Simulation summary

Formula  Symmetry  Case  Theory  Remark  Volume [Å3/atom]  lab value
ordered Mg0.5Zn0.25Cd0.25Se  Cm, No. 8  +1% biaxial strain in the (010) plane  r²SCAN  -  26.3  -
PdP2  C2/c, No. 15  -  GGA-PBEsol  -  16.4  -
CuS  F-43m, No. 216  -  GGA-PBEsol  -  16.8  CuS (P63/mmc): volume 17.01 Å³/atom (diffraction)
TaIr  P4/mmm  -  GGA-PBEsol  -  15.6  TaIr (Pmma): volume 15.47 Å³/atom (diffraction)
Al3Cu2Y  P6/mmm, No. 191  -  MACE-MPA-0 (machine-learned potential)  -  16.8  -
AlInN2  P-4m2  -  PET-OMAD-S (machine-learned potential)  -  12.8  -
SnSi2Ge3  Cm  +1% biaxial strain in the (001) plane  PET-OMAD-S (machine-learned potential)  -  23.7  -
Ca2SrSSe2  Immm, No. 71  -2.4% biaxial strain in the (001) plane  DFT-LDA  -  24.1  -
Ca4GeTe5  I4/mmm, No. 139  -  PET-OMAD-S (machine-learned potential)  -  30.2  -
SnZrSi2CGe3  Cm, No. 8  -  PET-MAD-S 1.6 (machine-learned potential)  -  20.2  -
CuLaBaO4  I4mm, No. 107  -  HSE  doubtful: it relaxed to a cell whose proportions differ from the given one's by over 8%  14.1  -
Al3CuLa2  Cm, No. 8  -  r²SCAN  -  22.7  -
CsKH2I4  I422  -  HSE  -  40.6  -
CdHgZn2Se4  Cm  +1% uniaxial strain along [100]  r²SCAN  -  25.9  -
L21 SnPd2Y  -  at 10 GPa  HSEsol  -  17.5  SnPd2Y (Fm-3m) at ambient pressure: volume 18.96 Å³/atom (diffraction)
InLi2RbBr5Cl  P1, No. 1  -  r²SCAN  -  32.1  -
Cu2In  C2/c  +2.4% biaxial strain in the (010) plane  r2SCAN+SOC  -  15.1  -
NiHf3N  Cmcm, No. 63  -  AM05  -  15.1  -
ErBa2PO6  Fm-3m, No. 225  -  PET-OMat-S (machine-learned potential)  -  13.1  -
HgSnS2  R-3m, No. 166  -  GGA-PBEsol  -  24.7  -
Ga2BaO4  P6_322, No. 182  -  r²SCAN  -  15.9  -
Pb2Tl2S3  C2/m, No. 12  +2% biaxial strain in the (001) plane  r2SCAN+rVV10+SOC  -  28.1  -
GaCuCa2  Fm-3m, No. 225  -  SCAN  -  23.0  -
AgBO2  C2/c, No. 15  -  r2SCAN+D3(BJ)  -  12.0  -
In4PAs2Sb  I-4  -  PET-OMAD-S (machine-learned potential)  -  29.0  -
Al2O3  R3m  -  GGA-PBEsol  -  9.1  Al2O3 (R-3c): volume 8.48 Å³/atom (diffraction)
Sc2RuNi  P4/mmm  at 10 GPa  AM05  -  14.6  -
Ti4N2PAs  P-6m2, No. 187  -  HSE  -  12.2  -
NaLiSe  R-3m  -  r²SCAN  -  20.5  -
SnCa2Sb2  Immm, No. 71  -  GGA-PBEsol  -  28.5  -
Ni5Al3  Cmmm  +2% biaxial strain in the (010) plane  OFR2  -  11.5  -
Co4Ca2Si2GeSb  Amm2, No. 38  -  SevenNet-l3i5 (machine-learned potential)  -  16.4  -